We ran DFT (PBE) on CuGdBaSe₃ (#63) and found that its volume is 26.6 Å³ per atom. In the lab, it shows a volume of 25.84 Å³/atom (153 K, diffraction).
We ran r2SCAN meta-GGA on BeLiSb (#216) and found that its volume is 18.3 Å³ per atom. Experimentally, BeLiSb (P63mc) has a volume of 16.78 Å³/atom (diffraction).
When CuRb₂Sb (#12) is calculated with HSEsol, the volume is 36.4 Å³ per atom.
When MnYB₄ (#55) is calculated with r2SCAN meta-GGA, the volume is 9.7 Å³ per atom.